filled skutterudite Fe₄CeP₁₂ / optB88-vdW / average volume per atom: 14.1 A^3/atom
C15 Al₂Yb / PBE / average volume per atom: 20.3 A^3/atom
CsBi3Se5 [Pnma] / optB88-vdW / average volume per atom: 33.1 A^3/atom [experimental value: volume = 32.86 Å³/atom (293 K, diffraction)]
Ca-Zn compound CaZn₂ [Imma] / HSE06 / average volume per atom: 21.7 A^3/atom
BaB6 [Pm-3m] / HSE06 / average volume per atom: 11.0 A^3/atom [experimental value: volume = 11.11 Å³/atom (diffraction)]
double perovskite WMgBa₂O₆ / LDA / average volume per atom: 12.7 A^3/atom [experimental value: volume = 13.35 Å³/atom (diffraction)]
LaOs2 [P63/mmc] / PET-MAD (a learned potential that was trained on r²SCAN), at its own relaxed structure and not DFT's / average volume per atom: 19.0 A^3/atom [experimental value: LaOs2 (Fd-3m): volume = 19.29 Å³/atom (diffraction)]
russellite WBi₂O₆ / revPBE / average volume per atom: 15.3 A^3/atom [experimental value: volume = 13.53 Å³/atom (296 K, diffraction)]
3R-ZrCl₂ / PET-MAD (a learned potential that was trained on r²SCAN), at its own relaxed structure and not DFT's / average volume per atom: 22.5 A^3/atom [experimental value: volume = 21.33 Å³/atom (diffraction)]
uvarovite (Cr₂Ca₃Si₃O₁₂) / r²SCAN+rVV10 / average volume per atom: 10.7 A^3/atom [experimental value: volume = 10.79 Å³/atom (diffraction)]
La2MgTiO6 [P21/c] / vdW-DF2 / average volume per atom: 13.1 A^3/atom [experimental value: volume = 12.10 Å³/atom (diffraction)]
jalpaite (CuAg₃S₂) / r2SCAN / average volume per atom: 18.4 A^3/atom [experimental value: volume = 18.41 Å³/atom (diffraction)]
strontianite (SrCO₃) / SCAN / average volume per atom: 12.7 A^3/atom [experimental value: volume = 12.76 Å³/atom (diffraction)]
BiTaO4 [Pnna] / PBEsol / average volume per atom: 13.8 A^3/atom [experimental value: volume = 13.72 Å³/atom (diffraction)]
α-Mg3Bi2 [P-3m1] / revTPSS / average volume per atom: 27.8 A^3/atom
TaCl₃ (tantalum chloride) [C2/m] / PET-MAD (a learned potential that was trained on r²SCAN), at its own relaxed structure and not DFT's / average volume per atom: 24.0 A^3/atom [experimental value: TaCl3 (Fd-3m): volume = 41.17 Å³/atom (diffraction)]
wurtzite CdSe [P6₃mc] / r²SCAN0 / average volume per atom: 28.5 A^3/atom [experimental value: volume = 28.05 Å³/atom (diffraction)]
CeSn3 [Pm-3m] / PBE+D3 / average volume per atom: 25.2 A^3/atom [experimental value: volume = 26.14 Å³/atom (diffraction)]
rock-salt EuTe [Fm-3m] / optB88-vdW / average volume per atom: 34.4 A^3/atom [experimental value: volume = 35.68 Å³/atom (diffraction)]
LiH (lithium hydride) [Fm3̄m] / HSE06 / average volume per atom: 7.9 A^3/atom [experimental value: volume = 8.16 Å³/atom (diffraction)]
Pr₂Te₄O₁₁ [C2/c] / r²SCANh / average volume per atom: 15.7 A^3/atom [experimental value: volume = 15.30 Å³/atom (diffraction)]
scheelite ZrGeO₄ / MS2 / average volume per atom: 10.5 A^3/atom [experimental value: volume = 10.41 Å³/atom (diffraction)]
C15 V₂Hf / BEEF-vdW / average volume per atom: 16.4 A^3/atom [experimental value: volume = 16.80 Å³/atom (diffraction)]
rock-salt VN / rev-vdW-DF2 / average volume per atom: 8.6 A^3/atom [experimental value: volume = 8.82 Å³/atom (293 K, diffraction)]